| Crystal | Symmetry | System | Functional | Remark | Result | observed |
|---|---|---|---|---|---|---|
| Co7 Mn1(321) surface | Im-3m, cubic | - | r2SCAN meta-GGA | - | γ_surf 2.64 J/m^2 | - |
| LuBi3O6 | Ia-3 | - | r2SCAN meta-GGA | - | volume per atom 16.2 A^3/atom | - |
| PdF2-type NiF2 | - | - | r2SCAN+U | - | crystallographic density Dx 5.28 g/cm3; E_compound − E_competing phases 41 meV/atom | NiF2 (P42/mnm): density = 4.7 g/cm³ (298 K) |
| Ca1 F18 N1 O1 P3 | P1, triclinic | - | r2SCAN+rVV10 | - | rigidity modulus 6 GPa; Young's modulus of elasticity 15 GPa | - |
| Ge4 Pb3 Sn1 Te8 | Cm, monoclinic | - | r2SCAN+rVV10 | - | calculated energy band gap 0.75 eV | - |
| NaAl4W3Re4O27 | Pc | - | r2SCAN meta-GGA | - | bulk modulus B 140 GPa | - |
| Ca3 Pb1 Te4 | Pmmm, orthorhombic | - | r2SCAN+rVV10 | - | net magnetic moment μ 0.00 μB per atom | - |
| Ge4 Hf4 O20 Pb1 Sr3 | P-1, triclinic | - | HSE06 hybrid DFT | - | calculated band gap including spin-orbit coupling 4.80 eV | - |
| In1 N1 O4 | I-4, tetragonal | - | TASK | - | calculated smallest vertical gap minus fundamental gap at the TASK level 0.06 eV | - |
| Ir2WO6 | P321 | - | r2SCAN+U | - | net magnetic moment μ 0.00 μB per atom | - |
| La2Cu2O5 | Pnma | - | r2SCAN+U | - | crystallographic density Dx 6.95 g/cm3; E_compound − E_competing phases 23 meV/atom | - |
| O3 Rh1 Sc1 | R3c, rhombohedral | - | r2SCAN meta-GGA | - | E_f -2.37 eV/atom | - |
| γ-ZrNiH3 | - | - | r2SCAN meta-GGA | - | rms group velocity of electrons at the Fermi energy 4.38 10⁵ m/s; intraband plasma frequency for a-axis polarisation 4.38 eV; plasma frequency ωp along b 3.47 eV; ωp (E ∥ c) 4.02 eV | - |
| NbMo2C2 | R-3m | spin-orbit: if heavy | linear response in r2SCAN | - | electron-phonon mass enhancement parameter λ 0.79 | - |
| Bi3 Cl1 S4(10-1) surface | P21/m, monoclinic | - | r2SCAN meta-GGA | - | γ_surf 0.13 J/m^2 | - |
| 4H-GaN | - | - | r2SCAN meta-GGA | - | aa component of the lattice thermal conductivity tensor at 300 K (BTE with r2SCAN force constants) 183.52 W/(m K); b-axis κl at T = 300 K obtained by solving the BTE with the r²SCAN functional 183.52 W/(m K); κL,c(300 K) from DFT (r2SCAN) + phonon BTE 158.23 W/(m K); mean free path above which phonons carry half of the heat at 300 K (Boltzmann transport, r²SCAN) 287.8 nm; isotropic average of the lattice thermal conductivity tensor at 300 K without isotopic disorder (phonon Boltzmann equation, r2SCAN meta-GGA) 241.78 W/(m K); four-phonon scattering fraction for heat-carrying modes at 300 K from the Boltzmann transport equation with r2SCAN 5.5 % | GaN (wurtzite, P63mc): thermal conductivity = 215 W/(m K) (in the basal plane, low defect density, natural isotopes), thermal conductivity = 225 W/(m K) (along c, low defect density, natural isotopes) |
| Ge2 Li2 O5 | Imm2, orthorhombic | temperature: 300, mass of: Li, mass: 23.0 | Boltzmann equation in PET-MAD, on a structure that the potential relaxed and DFT didn't, with Li's mass set to 23 | - | off-diagonal share of the phonon thermal conductivity at 300 K (BTE, machine-learned force field, mass of one atomic species changed) 1.60 %; proportion of heat-carrying phonon scattering due to 4-phonon interactions at 300 K (Peierls-Boltzmann equation, machine-learning force field, one element assigned a different mass) 5.1 %; κ-weighted median phonon MFP at 300 K with mass substitution on one element (Boltzmann transport, ML force field) 42.2 nm; κL along a at 300 K (MLIP + BTE, one element's mass changed) 32.43 W/(m K); MLIP-based phonon thermal conductivity in the b direction at 300 K from Boltzmann transport theory with one element's mass artificially altered 9.43 W/(m K); κ_lat,c (300 K, BTE, ML potential, mass substitution on one element) 6.59 W/(m K) | - |
| In7 N1 Nb2 | R-3m, rhombohedral | - | GGA-PBEsol | - | crystallographic density Dx 7.81 g/cm3; E_compound − E_competing phases 72 meV/atom; DOS(EF) 0.48 per eV per atom | - |
| As1 Cd1 Sb1 | I212121, orthorhombic | temperature: 300 | Boltzmann equation in r2SCAN+rVV10 | - | isotropic average of the lattice thermal conductivity tensor at 300 K (Boltzmann transport, r2SCAN meta-GGA) 2.60 W/(m K); smallest eigenvalue of the κL tensor at 300 K (r2SCAN-BTE) 1.89 W/(m K); ratio of maximum to minimum directional lattice thermal conductivity at 300 K from the Boltzmann transport equation with the r2SCAN functional 1.83; mean ratio of phonon line width to phonon frequency at 300 K (DFT-BTE, r2SCAN) 2.58 %; off-diagonal share of the lattice thermal conductivity at 300 K from r2SCAN Boltzmann transport 3.20 % | - |
| layered LiCoO2 | R-3m | - | r2SCAN meta-GGA | - | E_f -1.75 eV/atom | formation enthalpy = -678.1 kJ/mol, or -1.757 eV/atom (powder, 298 K, high-temperature oxide melt drop solution calorimetry) |
| C13 P1 Si12(120) surface | I-4, tetragonal | - | r2SCAN meta-GGA | - | γ_surf 3.34 J/m^2 | - |
| orthorhombic Bi2SiO5 | Cmc21, orthorhombic | - | HSE06 with spin-orbit coupling | - | HSE06 spin splitting at the conduction band minimum 124 meV; linear spin-splitting coefficient at the conduction band minimum (HSE06) 0.36 eV Å; HSE06 Rashba fraction of the CBM spin texture 8 %; HSE06 single-axis weight of the spin polarisation at the bottom of the conduction band 77 %; overall single-axis fraction of the CBM spin texture (HSE06) 68 %; valley splitting Δv of the valence band edge at the HSE06 level 0.000 meV | - |
| Zn2InPSe2 | P3m1 | temperature: 300 | Boltzmann equation in PET-MAD, on a structure that the potential relaxed and DFT didn't | - | proportion of lattice thermal conductivity due to interband phonon tunnelling at 300 K (Boltzmann transport, machine-learned interatomic potential) 0.53 %; four-phonon scattering fraction for heat-carrying phonons at 300 K (BTE, MLIP) 15.2 %; MLIP-BTE mean free path Λ50 at 50% thermal conductivity accumulation at 300 K 151.9 nm; a-axis lattice thermal conductivity at 300 K (BTE, machine-learned potential) 15.91 W/(m K); κ_lat along the b axis at 300 K from the phonon Boltzmann equation with a machine-learned potential 15.91 W/(m K); phonon thermal conductivity along the c axis at 300 K from the BTE with an ML potential 13.59 W/(m K) | - |
| Cu7 La6 O14 Sc1 | R-3, rhombohedral | - | r2SCAN meta-GGA | - | orientationally averaged coefficient of linear thermal expansion αL at 300 K from fully quasiharmonic r²SCAN calculations 2.8 10⁻⁶/K; proportion of the positive part of the thermal expansion coefficient α at 300 K cancelled by phonons with Grüneisen parameter γ < 0, from the r2SCAN functional 55 % | - |
| Be1 Ru1 Si1(021) surface | Fdd2, orthorhombic | - | r2SCAN meta-GGA | may be polar | γ_surf 2.65 J/m^2 | - |
| HfTiN2 | Fd-3m | - | Eliashberg theory (on r2SCAN's linear response, with PBEsol's spin-orbit correction) | - | clean-limit coherence length (r2SCAN, with any SOC correction) 39 nm; electron–phonon coupling constant times mean square phonon energy (r2SCAN, including any spin–orbit correction) 1142 meV²; α²F-weighted log-average phonon energy from r2SCAN, including any correction for SOC 27.1 meV | - |
| As2 Mg1(110) surface | I4122, tetragonal | - | r2SCAN+rVV10 | - | γ_surf 0.74 J/m^2 | - |
| LiSbO2 | C2/c | - | r2SCAN meta-GGA | - | E_f -1.70 eV/atom | - |
| Ta1 W1 | P4/nmm, tetragonal | - | r2SCAN meta-GGA | - | calculated energy band gap 0.00 eV | - |
| Cd1 Ge6 Te7 | Cm, monoclinic | - | r2SCAN+rVV10 | - | net magnetic moment μ 0.00 μB per atom | - |
| C1 Os3 Tc2 | P-6m2, hexagonal | wavelength: 633, thickness: 10 | r2SCAN meta-GGA | - | b* color value (+ yellow, − blue) -7; metric chroma (C*) 7; planar-surface αs 40 %; daylight transmittance at a film thickness of 10 nm 15 %; width of the hyperbolic energy window 0.15 eV; polarised reflectance contrast ΔR at 633 nm 4 points | - |
| As2 Cd1 Ge3 P4 Zn2 | Fdd2, orthorhombic | - | r2SCAN meta-GGA | - | volume per atom 21.6 A^3/atom | - |